{"compound": "In2Al3AsP4", "space_group": "R3m", "system": "+0.8% biaxial strain in the (0001) plane", "method": "DFT-r2SCAN", "calculated Eg (direct) [eV]": 1.627}
{"compound": "CrFeIr₂", "space_group": "Pmmm, orthorhombic", "system": "+3% biaxial strain parallel to (001)", "method": "HISS", "calculated band-gap energy [eV]": 0.00}
{"compound": "In4GaSb5", "space_group": "R-3m", "method": "DFT-PBEsol", "average volume per atom [Å³ per atom]": 26.6}
{"compound": "Mg₅Zr₄", "space_group": "I4/mmm, tetragonal", "system": "+2% biaxial strain parallel to (110)", "method": "DFT-r2SCAN", "calculated band-gap energy [eV]": 0.00}
{"compound": "PdS₂Br₆", "space_group": "P1̄, triclinic", "system": "using the PdS₂Cl₆ cell parameters", "method": "rev-vdW-DF2", "mean nearest-neighbour (NN) spacing [Å]": 2.287, "first-shell ⟨d⟩ at the Br site [Å]": 2.308}
{"compound": "C₆H₄S₄", "space_group": "P2₁/c, monoclinic", "system": "P = 3 GPa", "method": "HSE06+D3(BJ)", "calculated Eg (direct) [eV]": 1.813, "orientationally averaged effective hole mass (harmonic average) [m_0]": 1.555}
{"compound": "rutile tin dioxide", "method": "DFT-HSE06", "average volume per atom [Å³ per atom]": 12.1, "measured": "volume = 11.92 Å³/atom (diffraction)"}
{"compound": "BaCuPb2", "space_group": "Cmcm", "method": "vdW-DF-cx", "density of states within about 0.2 eV of the Fermi energy [states/eV per atom]": 0.475}
{"compound": "TaWNiAl", "space_group": "F4̄3m, cubic", "method": "r2SCAN+rVV10", "ΔHf [eV/atom]": -0.01}
{"compound": "C₂H₆N₁₀S₂", "space_group": "P1̄, triclinic", "system": "P = 1.5 GPa", "method": "r2SCAN+D3(BJ)", "min. optical phonon freq. at Γ (imag. as negative) [cm⁻¹]": 101.2}
{"compound": "Rb₃NbSe₂Te₂", "space_group": "Fmm2, orthorhombic", "method": "PBEsol+D3(BJ)", "average volume per atom [Å³ per atom]": 35.4}
{"compound": "Ti₄CoCu₈Al₃", "space_group": "P4/mmm, tetragonal", "method": "HISS", "remark": "doubtful: the cells may be in different spin or electronic states, so their differences needn't come from the stated change", "density of states within about 0.4 eV of the Fermi energy [states/eV per atom]": 0.348, "degree of spin polarisation around EF [%]": 8.69, "maximum local spin moment [Bohr magnetons]": 2.158}
{"compound": "NiCu₅Sn₂", "space_group": "Pmm2, orthorhombic", "system": "using the AgCu₅Sn₂ cell parameters", "method": "DFT (LDA)", "density of states within about 0.2 eV of the Fermi energy [states/eV per atom]": 0.387}
{"compound": "SrHgAs", "space_group": "P6̄m2, hexagonal", "method": "revTPSS", "ΔHf [eV/atom]": -0.62}
{"compound": "chalcostibite copper antimony disulfide", "system": "-2.4% [010] uniaxial strain", "method": "DFT-r2SCAN", "strain energy per atom [meV per atom]": 3.303, "tension-positive uniaxial stress [GPa]": -2.076}
{"compound": "Tl2VSCl5", "space_group": "I4mm", "system": "+1% biaxial strain in the (001) plane", "method": "TASK", "calculated Eg (direct) [eV]": 1.241}
{"compound": "Ti₂PtSe₆", "space_group": "C2/m, monoclinic", "method": "r2SCAN+D3(BJ)", "average volume per atom [Å³ per atom]": 22.4}
{"compound": "CaV2S4", "space_group": "Pnma", "method": "MS-PBEl", "net spin moment [μB per atom]": 0.57}
{"compound": "BaSrRhH₅", "space_group": "Imm2, orthorhombic", "system": "-2.4% [100] uniaxial strain", "method": "DFT-HSE06", "CBM effective mass [m_0]": 0.61}
{"compound": "Au₂AsPO₈", "space_group": "P4̄, tetragonal", "method": "TM", "average volume per atom [Å³ per atom]": 12.8}
{"compound": "Ag₂CdSiSeTe₃", "space_group": "Aem2, orthorhombic", "system": "ordered, space group Cm, 42% unlike pairs", "method": "DFT-HSE06", "D_calc [g cm⁻³]": 5.628, "mean nearest-neighbour (NN) spacing [Å]": 2.546, "lattice constant a [Å]": 8.702, "unit-cell edge length b [Å]": 8.821, "lattice constant c [Å]": 12.58}
{"compound": "MnCuNi₂Al₄", "space_group": "P4/mmm, tetragonal", "method": "DFT-PBEsol", "elastic stiffness constant C13 [GPa]": 126.2, "elastic stiffness constant C33 [GPa]": 173.4, "elastic stiffness constant C44 [GPa]": 111.2, "maximum local spin moment [Bohr magnetons]": 2.335, "νH": 0.288, "longitudinal wave speed cL in a polycrystal [km/s]": 6.477}
{"compound": "Pb₂Mg₂SSe₃", "space_group": "P4mm, tetragonal", "method": "WC", "orientationally averaged effective hole mass (harmonic average) [m_0]": 0.317}
{"compound": "cadmium selenide", "space_group": "P3₁21, trigonal", "method": "DFT-r2SCAN", "remark": "doubtful", "average volume per atom [Å³ per atom]": 25.5, "measured": "CdSe (P63mc): volume = 28.05 Å³/atom (diffraction)"}